## tetragonal Be4KAs3 (P4/mmm)
GW (G0W0 from HSE06) results
theoretical smallest direct gap: 1.766 eV

## monoclinic AuNaS3 (C2/c)
HSE results
theoretical smallest direct gap: 2.788 eV

## fluorite-type barium fluoride, biaxially strained by +0.8% in the (110) plane
HSE results
theoretical smallest direct gap: 8.834 eV
observed: unstrained BaF2 (Fm-3m): smallest direct gap = 11.0 eV (far-UV reflectance)

## tetragonal NaZnAsO4 (sodium zinc arsenate) (I-4)
r²SCAN-L results
theoretical smallest direct gap: 3.472 eV

## hexagonal Be2Na2PAs (P-6m2)
DD-RSH-CAM results
theoretical smallest direct gap: 2.330 eV

## tetragonal Zn3MgSe4 (P-4m2), lattice fixed to that of MgZn3S4
GW (G0W0 from HSE06) results
theoretical smallest direct gap: 3.920 eV

## LuScB2O6 (R-3), +1% uniaxial strain along [0001]
r²SCAN results
theoretical smallest direct gap: 5.010 eV

## LiTl2GaF6 (P-3m1)
GGA-PBEsol results
theoretical smallest direct gap: 4.691 eV

## orthorhombic SnZr2GeO8 (Cmmm)
HSE results
theoretical smallest direct gap: 3.466 eV

## rhombohedral Hg2Pb3Se5 (R3m)
HSE12 results
theoretical smallest direct gap: 1.509 eV

## orthorhombic SnGe5Si2 (Cmm2), biaxially strained by +3% in the (001) plane
HISS+SOC results
remark: doubtful
theoretical smallest direct gap: 0.529 eV

## tetragonal zircon bismuth vanadate (I4_1/amd)
DD-r²SCANH results
theoretical smallest direct gap: 4.230 eV